First-principles data

formula, space group, system, experiment, theory, remark, result
Au2SnSb, R-3m, +0.75% biaxial strain in the (11-20) plane, -, rMS-RPBEl, -, calculated energy band gap 0.0 eV
AlNiPdHf, "F-43m, No. 216", -, -, DFT-HSE06, doubtful: it includes the strain energy of another functional's geometry, formation energy per atom -0.8 eV per atom
C54-titanium disilicide, -, "(001) biaxial strain, ε = -1.2%", -, DFT-HSE06, -, wavenumber of the lowest-lying optical phonon at the Brillouin zone centre (negative if imaginary) 201.9 cm⁻¹
Al (aluminum), "Fm-3m, No. 225", under uniaxial strain of -3.6% in the [111] direction, -, DFT-HSE06, doubtful, total energy per atom referenced to zero strain 7.759 meV per atom
TlAlP2, "I-42d, No. 122", -, -, PET-MAD-S 1.6 (machine-learned potential), -, formation energy per atom -0.3 eV per atom
Be4HgS5, R3m, -, -, PET-MAD-S 1.6 (machine-learned potential), -, formation energy per atom -1.0 eV per atom
NbTaSi2As2, "P4mm, No. 99", -, -, MS1, -, DOS near E_F (about ±0.2 eV) 0.221 states/eV per atom
AsOF, "Pna21, No. 33", under uniaxial strain of +3% in the [001] direction, -, rVV10, doubtful: it relaxed to a cell whose proportions differ from the given one's by over 8%; without LO-TO splitting, highest optical phonon frequency at Γ 728 cm⁻¹
SnMg2GeAs2P2, "C2, No. 5", -, -, DFT-PBEsol, -, mean atomic volume 25 Å3/atom
AgTiZr, "P4/mmm, No. 123", keeping the ZrTiCu lattice, -, DFT-r2SCAN, -, ρλ along the c-axis 22.30 10⁻¹⁶ Ω m²
hexagonal diamond Si, P63/mmc, -1.5% biaxial strain in the (0001) plane, "unstrained Si (Fd-3m): volume 20.02 Å³/atom (300 K, diffraction)", DFT-PBEsol, -, mean atomic volume 20 Å3/atom
AlHg2AgTe4, "I-42m, No. 121", -, -, PET-OMat-S+D3(BJ) (machine-learned potential), -, VRH shear modulus G 13.88 GPa; VRH Young's modulus 37.60 GPa; elastic modulus C11 55.04 GPa; elastic modulus C12 37.77 GPa; elastic modulus C13 38.20 GPa; elastic modulus C33 50.74 GPa
Mo2P3, "P-6m2, No. 187", -, -, MACE-MPA-0 (machine-learned potential), -, mean atomic volume 15 Å3/atom
Mg2SiSe4, "I-42m, No. 121", -, -, DFT-r2SCAN, doubtful, electron effective mass m* 0.90 m0
NiRh4, "C2/m, No. 12", -, -, DFT-PBEsol, -, a 4.599 Å; b-axis length 2.651 Å; lattice parameter c 10.76 Å; theoretical density 12.03 g/cm^3; mean nearest-neighbour (NN) spacing 2.592 Å; average distance from Ni to its 12 nearest neighbors 2.603 Å
Zn7HgS6Se2, "P3m1, No. 156", -, -, DFT (LDA), doubtful: it includes the strain energy of another functional's geometry, formation energy per atom -0.7 eV per atom
Sn3Mg3S2Se4, "P-3m1, No. 164", -, -, DFT-PBEsol, -, B_0 60 GPa
CaNiCuSi, P63mc, -, -, DFT-HSE06, -, DOS near E_F (about ±0.2 eV) 0.304 states/eV per atom
ZnTiN2, I-42d, -, -, DFT-PBEsol, -, formation energy per atom -1.0 eV per atom
NbMoN, P4/nmm, -, -, DFT-HSE06, -, elastic modulus C33 572.8 GPa; elastic modulus C44 146.8 GPa; ν_H 0.256; longitudinal acoustic velocity (polycrystalline average) 7.888 km/s; isotropic aggregate V_S 4.519 km/s; θ_D from the mean sound velocity 649.6 K
VRh, P4/mmm, -, -, MS-B86bl, -, DOS near E_F (about ±0.4 eV) 1.058 states/eV per atom
TaPO5, "P4/nmm, No. 129", -, -, rMS-RPBEl, -, calculated energy band gap 4.2 eV
HfMg2O4, "Fd-3m, No. 227", -, -, DFT-PBEsol, -, mean atomic volume 11 Å3/atom
β-strontium cyanamide, "R-3m, No. 166", -, -, DFT (LDA), -, calculated energy band gap 3.0 eV